First-principles data

At the r2SCAN meta-GGA level, Zr8Co2NiPt (P422) shows a volume per atom of 18.8 Å³ per atom.
At the r2SCAN meta-GGA level, Rb3OI (Pm-3m) shows a volume per atom of 34.7 Å³ per atom.
At the DFT (PBEsol) level, BiInS3 (P21/m) (+0.8% biaxial strain in the (010) plane) shows a volume per atom of 25.2 Å³ per atom.
At the DFT (PBEsol) level, Ni2AuCu3 (P4/mmm) shows a volume per atom of 11.9 Å³ per atom.
According to PET-MAD-S 1.6 (machine-learned potential), Sr2Tl3GaP4 (Cm) has a volume per atom of 26.5 Å³ per atom.
At the DFT (PBEsol) level, Pt4NiAu (P4/mmm) shows a volume per atom of 14.6 Å³ per atom.
At the HSE06 hybrid DFT level, Co3RuAl2 (P4mm) (remark: doubtful) shows a volume per atom of 12.6 Å³ per atom.
At the r2SCAN meta-GGA level, NaLiCdTiO4 (I-4) (+1.5% (001) biaxial strain) shows a volume per atom of 13.3 Å³ per atom.
At the r2SCAN meta-GGA level, Al2GaAs3 (R3) shows a volume per atom of 22.8 Å³ per atom.
According to MACE-MPA-0 (machine-learned potential), CsTaO3 (R-3) has a volume per atom of 19.4 Å³ per atom.
At the MS-B86bl level, HfZrCS (P-6m2) shows a volume per atom of 15.1 Å³ per atom.
At the r2SCAN meta-GGA level, Ti2Ge5C7 (R3m) (-1.2% (0001) biaxial strain) shows a volume per atom of 12.1 Å³ per atom.
At the r2SCAN meta-GGA level, Hg3Te2F2 (I213) shows a volume per atom of 25.8 Å³ per atom.
At the r2SCAN+SOC level, HfNbGaC (P-3m1) shows a volume per atom of 15.3 Å³ per atom.
According to MACE-MPA-0 (machine-learned potential), FeCo2Sn4 (I4/mmm) has a volume per atom of 17.7 Å³ per atom.
At the r2SCAN meta-GGA level, Sc3InN4 (I4/mmm) (at 3 GPa) shows a volume per atom of 11.6 Å³ per atom.
According to DFT (PBEsol), BaCu2As2 (P4/nmm) has a volume per atom of 19.1 Å³ per atom.
In experiments on unstrained Si3N4 (P63/m), the volume is 10.40 Å³/atom (295 K, diffraction). At the GFN1-xTB (tight binding) level, γ-Si3N4 (Fd-3m) (+3% [111] uniaxial strain) shows a volume per atom of 9.2 Å³ per atom.
According to DFT (PBEsol), SnHg2ZnTe4 (R3m) has a volume per atom of 35.0 Å³ per atom.
According to r2SCAN meta-GGA, Rb2KInBr4 (P2/m) (-1% [001] uniaxial strain) has a volume per atom of 38.8 Å³ per atom.
According to HSEsol, BaAgAl (P4/nmm) has a volume per atom of 29.0 Å³ per atom.
At the DFT (PBEsol) level, La6Al3Ga2Ge (C2) shows a volume per atom of 27.1 Å³ per atom.
Experimentally, InN (P63mc) has a volume of 15.39 Å³/atom (diffraction). At the MS2 level, wurtzite InN (P63mc) shows a volume per atom of 15.7 Å³ per atom.
According to rMS-RPBEl, Cs3TeO4F (P-43m) (-1.5% (111) biaxial strain) has a volume per atom of 29.1 Å³ per atom.